fluorite-type CoSi2 in Fm-3m; CHGNet 0.3.0 (machine-learned potential); volume 12.9 Å³ per atom; vs measured: volume = 12.87 Å³/atom (diffraction)
Ge$_{4}$Sn$_{2}$SiC in Pm, no. 6; HSE06; computed band gap 0.00 eV
Mg$_{2}$SnGeAs$_{2}$P$_{2}$ in C2, no. 5; PBEsol; hole mass (harmonic mean over directions) 0.223 m_e; shear modulus (Hill average) 25.41 GPa; Young's modulus (Hill average) 66.59 GPa; highest zone-centre vibration of the computed cell 356.1 cm⁻¹; energy of mixing from Mg2SnGeP4 and Mg2SnGeAs4 in the I-4 structure 3.273 meV/atom; Poisson's ratio (Hill average) 0.310
Ag$_{2}$CdGeS$_{4}$ in I-42m, no. 121; HSE06; formation energy -0.43 eV per atom
HfVGe$_{4}$ in C2/m, no. 12; r2SCAN+SOC; volume 16.3 Å³ per atom
Ca$_{2}$AgAu in Amm2, no. 38; HSEsol+SOC; computed band gap 0.00 eV
EuMgZnAl in F-43m, no. 216, at 1.5 gigapascals; PBEsol+SOC; magnetic moment 1.70 μB per atom
RbK2H2F in I4/mmm, (001) in-plane biaxial strain of +0.75%; optB88-vdW; volume 22.3 Å³ per atom
Rb$_{3}$KO$_{2}$ in P-4m2, no. 115; r2SCAN; lowest optical phonon at the zone centre (negative if imaginary) 41.23 cm⁻¹
GaAlIn2N4 in Pc; HSE06 (remark: doubtful: it includes the strain energy of another functional's geometry); energy of mixing from GaAl3N4 and GaIn3N4 in the Pmn21 structure 5.346 meV/atom
2H-YCuO2 in P63/mmc; PET-OMAD-S (machine-learned potential); shear modulus (Hill average) 54.94 GPa; Young's modulus (Hill average) 143.6 GPa; elastic constant C11 195.5 GPa; elastic constant C12 57.74 GPa; elastic constant C13 89.21 GPa; elastic constant C33 284.6 GPa
ScZr$_{4}$Al in Cmmm, no. 65; PBEsol; density 5.720 g/cm³; mean distance to the nearest neighbour 3.059 Å; lattice constant a 4.346 Å; lattice constant b 13.55 Å; lattice constant c 4.307 Å; mean distance from the Al site to its 12 nearest neighbours 3.090 Å
Sc$_{3}$Zn$_{4}$Si$_{2}$ in P-62m, no. 189; HSE06; computed band gap 0.00 eV
CaGe2O5 in P-1, +2% biaxial strain in the (100) plane; HISS; computed smallest direct gap 5.600 eV; energy relative to the unstrained cell 8.880 meV/atom; mean in-plane stress, positive in tension 6.167 GPa
ZnAl$_{2}$Se$_{4}$ (zinc aluminum selenide) in P-42m, no. 111; HISS; volume 23.7 Å³ per atom; vs measured: ZnAl2Se4 (I-4): volume = 23.58 Å³/atom (diffraction)
Ga$_{2}$AlB$_{2}$P$_{5}$ in R3m, no. 160; PET-OMat-S (machine-learned potential); shear modulus (Hill average) 61.48 GPa; Young's modulus (Hill average) 152.9 GPa; elastic constant C11 176.5 GPa; elastic constant C12 51.33 GPa; elastic constant C13 52.33 GPa; elastic constant C33 237.3 GPa